Computed values

| compound | symmetry | expt. | theory | bulk modulus [GPa] |
|---|---|---|---|---|
| cobaltous sulfide | R3m, rhombohedral | - | r2SCAN | 137 |
| PaFeBi | F-43m, cubic | - | r2SCAN | 87 |
| CaIn2As2Se2S2 | R-3m, rhombohedral | - | r²SCAN+rVV10 | 35 |
| Fe2BeAs2 | P2_1/m, monoclinic | - | r2SCAN | 81 |
| monoclinic MnSb2S4 | C2/m, monoclinic | - | r²SCAN+rVV10 | 30 |
| chromium(III) tantalate | P2/m, monoclinic | CrTaO4 (alloy, P42/mnm): bulk modulus 181 GPa | r²SCAN+U | 184 |
| Tl2AlGe4BO12 | I-4 | - | r2SCAN | 53 |
| NaSc2AsS2 | R3m, rhombohedral | - | r2SCAN | 63 |